{"compound": "tetragonal zirconium germanate", "space_group": "P4/nbm, tetragonal", "method": "PBE+U+D3(BJ)-ATM", "remark": "without LO-TO splitting", "maximum zone-center phonon frequency (no LO-TO splitting) [cm^-1]": 768, "experiment": "ZrGeO4 (I41/a): highest zone-centre phonon 802 cm⁻¹ (powder, Raman spectroscopy)"}